First-principles data

compound & symmetry & case & functional & remark & result & lab value \\
\hline
Sn6C5Ge & P3m1 & at 2 GPa & DFT-LDA & - & electronic DOS in a window of about ±0.4 eV centered on the Fermi energy 0.165 states/eV per atom & - \\
CsRbO & F4̄3m, cubic & ε_biax = -1.5% in the (001) plane & DFT (PBE) & - & volume 28.7 Å³ per atom & - \\
NbMo₂ & Fmmm, orthorhombic & - & vdW-DF-cx & - & volume 16.1 Å³ per atom & - \\
MoRuSi & F4̄3m, cubic & - & DFT (PBEsol) & without LO-TO splitting & ω_max(Γ) 315 1/cm & - \\
Y₃Sc₂InN₆ & P3m1, trigonal & ε_biax = -0.5% in the (0001) plane & DFT (PBE) & - & computed energy gap 0.49 eV & - \\
CuAl2-type Ta₂Ni & - & - & SevenNet-0 (machine-learned potential) & - & enthalpy of formation -0.26 eV/atom & - \\
wurtzite InN & P6₃mc, hexagonal & ε_biax = +2% in the (0001) plane & DFT (PBEsol) & without LO-TO splitting & ω_max(Γ) 541 1/cm & InN (F-43m): highest zone-centre phonon 457 cm⁻¹ (film, Raman scattering) \\
Cd₃S₂Se & I4̄m2, tetragonal & - & PET-MAD-S 1.6 (machine-learned potential) & - & volume 26.5 Å³ per atom & - \\
W₄S₃Se₅ & P3m1, trigonal & ε_biax = +1% in the (0001) plane & GFN1-xTB (tight binding) & - & volume 18.3 Å³ per atom & - \\
KLaNbRuO₆ & F4̄3m, cubic & uniaxially strained by +3% along [111] & DFT (PBEsol) & - & volume 12.4 Å³ per atom & - \\
WVS₂Te₂ & - & free-standing 2D crystal & DFT (PBE) & - & electronic DOS in a window of about ±0.2 eV centered on the Fermi energy 0.569 states/eV per atom; spin polarisation near the Fermi level -25.81 %; largest local spin magnetic moment μ_spin 0.293 Bohr magnetons & - \\
Nb3Ir & Pm-3n & - & vdW-DF-cx & - & electronic DOS in a window of about ±0.2 eV centered on the Fermi energy 0.672 states/eV per atom & - \\
Cd3Zn3STe5 & Cm & -0.5% biaxial strain in the (001) plane & DFT-LDA & - & volume 28.5 Å³ per atom & - \\
CoPdNi₂Si₈ & Cm, monoclinic & at 1.5 GPa & PET-OMat-S (machine-learned potential) & - & volume 13.7 Å³ per atom & - \\
Li5NbO5 & C2/m & - & r2SCAN meta-GGA & - & volume 9.6 Å³ per atom & - \\
bromargyrite (AgBr) & - & - & GFN1-xTB (tight binding) & - & volume 25.1 Å³ per atom & volume 24.04 Å³/atom (diffraction) \\